DFT results

[r2SCAN] NaBiS2 (space group No. 15) (remark: without LO-TO splitting): ω_max(Γ) = 233 cm-1
[r2SCAN+D4] LiCd2BrCl4 (space group No. 160) (remark: without LO-TO splitting): ω_max(Γ) = 451 cm-1
[r2SCAN+rVV10] NaBeF3 (space group No. 167) (remark: without LO-TO splitting): ω_max(Γ) = 1059 cm-1
[r2SCAN+rVV10] Cs2GeBrCl3 (space group No. 39) (remark: without LO-TO splitting): ω_max(Γ) = 245 cm-1
[r2SCAN+rVV10] KAuO2 (space group Pmmm) (remark: without LO-TO splitting): ω_max(Γ) = 587 cm-1
[r2SCAN] NaBaP (space group No. 129) (remark: without LO-TO splitting): ω_max(Γ) = 212 cm-1
[r2SCAN+rVV10] Li2ZnSe2 (space group No. 10) (remark: without LO-TO splitting): ω_max(Γ) = 393 cm-1
[r2SCAN+rVV10] Ra2LaI2Br5 (space group No. 11) (remark: without LO-TO splitting): ω_max(Γ) = 166 cm-1
[r2SCAN+rVV10] AgC2N3 (space group P3121) (remark: without LO-TO splitting): ω_max(Γ) = 2387 cm-1
[r2SCAN] Bi2TeS2 (space group R3m) (remark: without LO-TO splitting): ω_max(Γ) = 240 cm-1
[r2SCAN+rVV10] CsZnSb (space group No. 194) (remark: without LO-TO splitting): ω_max(Γ) = 203 cm-1
[r2SCAN] SrUON2 (space group No. 74) (remark: without LO-TO splitting): ω_max(Γ) = 818 cm-1
[r2SCAN+rVV10] PbICl (space group No. 166) (remark: without LO-TO splitting): ω_max(Γ) = 175 cm-1
[r2SCAN] rock-salt SrTe (space group No. 225) (remark: without LO-TO splitting): ω_max(Γ) = 117 cm-1
[r2SCAN+rVV10] PbHfSe3 (space group No. 62) (remark: without LO-TO splitting): ω_max(Γ) = 218 cm-1
[HSE06] KCN (space group No. 160) (remark: without LO-TO splitting): ω_max(Γ) = 2176 cm-1
[r2SCAN+rVV10] defect chalcopyrite CdIn2Te4 (remark: without LO-TO splitting): ω_max(Γ) = 177 cm-1 [experimental value: CdIn2Te4 (I-42m): highest zone-centre phonon 169 cm⁻¹ (infrared reflectivity)]
[r2SCAN] NaAlF4 (space group No. 166) (remark: without LO-TO splitting): ω_max(Γ) = 697 cm-1
[r2SCAN+rVV10] TlPt2Se3 (space group No. 166) (remark: without LO-TO splitting): ω_max(Γ) = 223 cm-1
[r2SCAN] NaRaCoH6 (space group F-43m) (remark: without LO-TO splitting): ω_max(Γ) = 1788 cm-1
[r2SCAN+rVV10] CsNaPdP2 (space group Cmcm) (remark: without LO-TO splitting): ω_max(Γ) = 509 cm-1
[r2SCAN+rVV10] LiUO2(BO3) (space group P1) (remark: without LO-TO splitting): ω_max(Γ) = 1342 cm-1
[PBEsol] WOBr3 (space group No. 71) (remark: without LO-TO splitting): ω_max(Γ) = 503 cm-1
[r2SCAN+rVV10] Bi2ThB2O8 (space group No. 166) (remark: without LO-TO splitting): ω_max(Γ) = 1018 cm-1